DFT results

## (010)-oriented IIn surface [Cmcm], 6.2 Å film
r2SCAN+rVV10+SOC results
electron affinity: 2.55 eV

## CaO, (001)-oriented film, about 14 Å thick
rSCAN results
electron affinity: 0.91 eV

## (0001)-oriented beta-Ge<sub>3</sub>N<sub>4</sub> surface [P6<sub>3</sub>/m], 6.2 Å film
GGA-PBE results
electron affinity: 5.20 eV

## Pt<sub>2</sub>Se<sub>4</sub>Te<sub>4</sub>TiZr, ultrathin sheet
r2SCAN meta-GGA results
remark: doubtful
electron affinity: 4.58 eV

## KCu3S2 [C2/m], (100) surface, 19.8 Å film
LAK results
electron affinity: 2.79 eV

## (110)-oriented cubic InP surface [F-43m], 6.3 Å film
GGA-PBE results
electron affinity: 4.49 eV
measured: electron affinity 4.4 eV ((110) face, derived from the photoelectric threshold)

## 1T-HfS<sub>2</sub> [P-3m1], ultrathin sheet, 3 layers
PBE+D3(BJ) results
electron affinity: 5.21 eV

## (001)-oriented FePtSi<sub>2</sub> surface [P2<sub>1</sub>], 4.7 Å film
GGA-PBE results
remark: doubtful
electron affinity: 5.11 eV

## (010)-oriented Cd<sub>2</sub>Mg<sub>3</sub>Te<sub>6</sub>Zn surface [Cm], 6.8 Å film
HSE06@PBE results
electron affinity: 3.25 eV

## (100)-oriented tetragonal F<sub>2</sub>HK surface, 8.4 Å film
GGA-PBEsol results
electron affinity: 1.42 eV

## PbSe [Cmcm], ultrathin sheet, 4 layers
rev-vdW-DF2 results
electron affinity: 3.74 eV
measured: PbSe (Fm-3m): electron affinity 4.2 eV

## (010)-oriented Ge<sub>2</sub>NOP surface [Cc], 6.2 Å film
GGA-PBEsol results
electron affinity: 4.38 eV

## CNH<sub>6</sub>F [R3m], ultrathin sheet, 3 layers
r2SCAN+D3(BJ) results
remark: doubtful
electron affinity: 6.63 eV

## (11-20)-oriented 4H-SZn surface [P6<sub>3</sub>mc], 7.6 Å film
GGA-PBE results
electron affinity: 3.11 eV
measured: SZn (zincblende, F-43m): electron affinity 3.9 eV

## (100)-oriented AsIn<sub>2</sub>Sb surface [Pmn2<sub>1</sub>], 4.5 Å film
GGA-PBE results
electron affinity: 3.74 eV

## (11-20)-oriented BaNa<sub>2</sub>S<sub>2</sub> surface [P-3m1], 13.6 Å film
r2SCAN meta-GGA results
electron affinity: 1.52 eV

## zinc-blende GaSb [F-43m], (110) surface, 8.8 Å film
PW91 results
electron affinity: 3.86 eV
measured: electron affinity 4.06 eV (single crystal, (110) face, photoelectric threshold minus gap)

## (10-10)-oriented wurtzite MgTe surface, 4.0 Å film
DFT-LDA results
electron affinity: 3.29 eV

## Sn2SiC [R3m], (11-20) surface, 3.8 Å film
r2SCAN meta-GGA results
electron affinity: 4.07 eV

## Mg6SeTe5 [P-3m1], (10-10) surface, 7.1 Å film
PBE0@PBE results
electron affinity: 2.69 eV

## B2O3 [R-3c], sheet, 1 layer
HSE06@PBE results
electron affinity: 1.07 eV

## (10-10)-oriented 2H-AlAuO<sub>2</sub> surface [P6<sub>3</sub>/mmc], 7.6 Å film
HSE06@PBE results
electron affinity: 4.16 eV

## rutile HfO2 [P42/mnm], (001) surface, 4.8 Å film
HSEsol results
electron affinity: 1.93 eV
measured: HfO2 (phase not stated): electron affinity 2.5 eV

## (11-20)-oriented AlGaSb<sub>2</sub> surface [R3m], 8.8 Å film
r2SCAN meta-GGA results
electron affinity: 3.99 eV

## ZrTiN2I2 [Pmm2], sheet, 1 layer
DFT-LDA results
remark: doubtful
electron affinity: 5.31 eV

## (11-20)-oriented Mg<sub>3</sub>P<sub>2</sub> surface [P-3m1], 10.3 Å film
LAK results
electron affinity: 3.10 eV

## NSc, (001)-oriented film, about 14 Å thick
r2SCAN meta-GGA results
electron affinity: 3.38 eV

## (110)-oriented B1 AlN surface, 21.5 Å film
LAK results
electron affinity: 2.97 eV
measured: AlN (P63mc): electron affinity 1.9 eV

## GaAl3As4 [R3m], (11-20) surface, 8.0 Å film
PBE+D3 results
electron affinity: 4.04 eV

## (11-20)-oriented SeSn<sub>5</sub>Te<sub>4</sub> surface [R-3m], 4.4 Å film
r2SCAN meta-GGA results
electron affinity: 3.69 eV

## GaInSeTe [R3m], ultrathin sheet, 2 layers
SCAN results
remark: doubtful
electron affinity: 3.62 eV

## Ca3BN3 [P4/mmm], (110) surface, 5.1 Å film
revPBE results
electron affinity: 1.11 eV